- Eu2TeF2 (I4/mmm): r2SCAN meta-GGA mean atomic volume 22.1 Å3/atom
- Ba3Ca2Au4 (C2/m, no. 12): r2SCAN meta-GGA mean atomic volume 32.9 Å3/atom
- Ag6V2O5(AsO4)2 (C2/c, no. 15): r2SCAN meta-GGA mean atomic volume 13.2 Å3/atom
- La4Pd5Au2 (P2/m, no. 10): r2SCAN meta-GGA mean atomic volume 23.3 Å3/atom
- VFePd6 (P4/mmm, no. 123): r2SCAN meta-GGA mean atomic volume 14.4 Å3/atom
- Fe2Co2Al7 (C2/m, no. 12): r2SCAN meta-GGA mean atomic volume 13.2 Å3/atom
- KAgSeF6 (P312, no. 149): r2SCAN meta-GGA mean atomic volume 17.8 Å3/atom
- RbAuSe2S (C2/c, no. 15): r²SCAN+rVV10 mean atomic volume 28.9 Å3/atom
- ScMg2Pt (F-43m, no. 216): r2SCAN meta-GGA mean atomic volume 18.2 Å3/atom
- Ba2PdZn7 (P-4m2, no. 115): r2SCAN meta-GGA mean atomic volume 21.7 Å3/atom
- Ag2AlF6 (P2_1/c, no. 14): r2SCAN meta-GGA mean atomic volume 14.0 Å3/atom
- Sr2Ca2Mg (I4/mmm, no. 139): r2SCAN meta-GGA mean atomic volume 43.4 Å3/atom
- CaEuH2Cl2 (P4mm, no. 99): r2SCAN meta-GGA mean atomic volume 17.6 Å3/atom
- Cu2InCl6 (C2/c): r²SCAN+U+rVV10 mean atomic volume 23.2 Å3/atom
- La2TeS (R-3m, no. 166): r²SCAN+rVV10 mean atomic volume 29.3 Å3/atom
- Zr5Ge2 (C2/c, no. 15): r2SCAN meta-GGA mean atomic volume 21.1 Å3/atom
- GaSnTaO6 (P-31c): r2SCAN meta-GGA mean atomic volume 11.1 Å3/atom
- Mg4In2Bi (I-42d, no. 122): r2SCAN meta-GGA mean atomic volume 25.1 Å3/atom
- Ag5AuTe6 (P-1, no. 2): r²SCAN+rVV10 mean atomic volume 26.0 Å3/atom
- CsPb2NpO6 (R3, no. 146): r2SCAN meta-GGA mean atomic volume 20.4 Å3/atom
- TlZn4Sb3O12 (R3, no. 146): r2SCAN meta-GGA mean atomic volume 12.7 Å3/atom
- IrCu6Zn10 (P-31m): r2SCAN meta-GGA mean atomic volume 13.2 Å3/atom
- AuCu3-type YPd3: r2SCAN meta-GGA mean atomic volume 17.2 Å3/atom; vs observed: volume 16.89 Å³/atom (diffraction)
- Hf2AlB6 (P6/mmm, no. 191): r2SCAN meta-GGA mean atomic volume 9.4 Å3/atom
- LuCrOS2 (C2/m, no. 12): r2SCAN meta-GGA mean atomic volume 15.3 Å3/atom
- Cs3Y2ScSe6 (C2/m, no. 12): r²SCAN+rVV10 mean atomic volume 30.9 Å3/atom
- Mg5VCl12 (C2/m, no. 12): r²SCAN+U+rVV10 mean atomic volume 22.0 Å3/atom
- MgNi3Si2 (P6/mmm, no. 191): r2SCAN meta-GGA mean atomic volume 12.8 Å3/atom
- Hf2TaMn9 (R-3m, no. 166): r2SCAN meta-GGA mean atomic volume 15.0 Å3/atom
- Li2Cu2TeO6 (C2/m, no. 12): r²SCAN+U mean atomic volume 10.7 Å3/atom
- Pd8Au2B (Imm2, no. 44): r2SCAN meta-GGA mean atomic volume 14.9 Å3/atom
- Rb2InTiCl6 (P2_1/c, no. 14): r²SCAN+U+rVV10 mean atomic volume 29.6 Å3/atom